{"compound": "ordered GaP₀.₈As₀.₂ (100)", "space_group": "Imm2, no. 44", "system": "3.9 Å film", "method": "PW91", "E_vac − E_VBM [eV]": 5.59}
{"compound": "Sb₂SeTe₂", "system": "2D sheet", "method": "HSE06", "remark": "doubtful", "E_vac − E_VBM [eV]": 5.66}
{"compound": "ordered Sb₂Se₁.₅Te₁.₅", "system": "2D sheet", "method": "PBE+D3", "remark": "doubtful", "E_vac − E_VBM [eV]": 5.00}
{"compound": "SnGeS₂Se₂", "space_group": "P2/m, no. 10", "system": "2D sheet, 2 layers", "method": "HSE03", "E_vac − E_VBM [eV]": 6.15}
{"compound": "ZnSiN2", "space_group": "P3m1", "system": "(11-20) surface, 4.6 Å film", "method": "r2SCAN+D3(BJ)", "E_vac − E_VBM [eV]": 5.68}
{"compound": "W₃S₄Se₂", "space_group": "Cm, no. 8", "system": "2D sheet, 1 layer", "method": "PBE+D3(BJ)", "remark": "doubtful", "E_vac − E_VBM [eV]": 5.19}
{"compound": "ordered W₀.₅Mo₀.₅Se₂", "space_group": "Pmma, no. 51", "system": "2D sheet, 2 layers", "method": "HSE06@PBE", "E_vac − E_VBM [eV]": 5.17}
{"compound": "InS (indium sulfide)", "space_group": "P6̄m2, no. 187", "system": "2D sheet, 1 layer", "method": "LDA", "E_vac − E_VBM [eV]": 6.56}
{"compound": "ilmenite-type MgGeO3", "space_group": "R-3", "system": "(10-11) surface, 8.2 Å film", "method": "PBE", "E_vac − E_VBM [eV]": 5.95}
{"compound": "InAlSeTe", "space_group": "P3m1, no. 156", "system": "2D sheet, 2 layers", "method": "rev-vdW-DF2", "remark": "doubtful", "E_vac − E_VBM [eV]": 4.78}
{"compound": "Ge₄SSeTe₂", "space_group": "Pm, no. 6", "system": "2D sheet, 2 layers", "method": "r2SCAN", "remark": "doubtful", "E_vac − E_VBM [eV]": 4.66}
{"compound": "trigonal Te (0001)", "space_group": "P3₁21, no. 152", "system": "5.9 Å film", "method": "LDA", "E_vac − E_VBM [eV]": 5.55, "experiment": "Te (P3121): ionisation energy = 4.9 eV (photoemission threshold)"}
{"compound": "Ge₂PBr", "space_group": "Pmn2₁, no. 31", "system": "2D sheet, 2 layers", "method": "LDA", "E_vac − E_VBM [eV]": 5.72}
{"compound": "zinc-blende GaSb (110)", "system": "12.8 Å film", "method": "LDA", "E_vac − E_VBM [eV]": 4.65, "experiment": "ionisation energy = 4.91 eV ((110) face)"}
{"compound": "CaAgAs (calcium silver arsenide)", "space_group": "P6₃/mmc, no. 194", "system": "(112̄0) facet, 4.4 Å film", "method": "r2SCAN", "E_vac − E_VBM [eV]": 4.13}
{"compound": "MnZnF₂Cl₂ (100)", "space_group": "Cmmm, no. 65", "system": "6.8 Å film", "method": "PBEsol", "E_vac − E_VBM [eV]": 6.27}
{"compound": "LiF (lithium fluoride)", "space_group": "Fm3̄m, no. 225", "system": "(001) facet, 17.6 Å film", "method": "MS2", "E_vac − E_VBM [eV]": 7.88, "experiment": "LiF (Fm-3m): ionisation energy = 12 eV (photoemission threshold, Eg + Ea)"}
{"compound": "Hf2SSe3", "space_group": "Pm", "system": "sheet, 1 layer", "method": "LDA", "E_vac − E_VBM [eV]": 5.87}
{"compound": "ordered Hf₀.₇₅Ti₀.₂₅Se₂", "system": "neutral titanium antisite on the hafnium site in a sheet, 36-atom cell", "method": "HSE06", "E_vac − E_VBM [eV]": 5.93}
{"compound": "SnAsSe3", "system": "sheet", "method": "PBE", "E_vac − E_VBM [eV]": 5.30}
{"compound": "Ga3PAs2", "space_group": "Imm2", "system": "(010) surface, 11.8 Å film", "method": "PBE", "E_vac − E_VBM [eV]": 4.84}
{"compound": "Ga4P2AsSb", "space_group": "R3m", "system": "(11-20) surface, 10.0 Å film", "method": "r2SCAN", "E_vac − E_VBM [eV]": 5.06}
{"compound": "TiVO₄ (titanium vanadium oxide)", "space_group": "P4̄2₁m, no. 113", "system": "(100) facet, 9.1 Å film", "method": "r2SCAN", "E_vac − E_VBM [eV]": 5.83}
{"compound": "ZnGePAs (112̄0)", "space_group": "R3m, no. 160", "system": "4.0 Å film", "method": "WC", "E_vac − E_VBM [eV]": 5.45}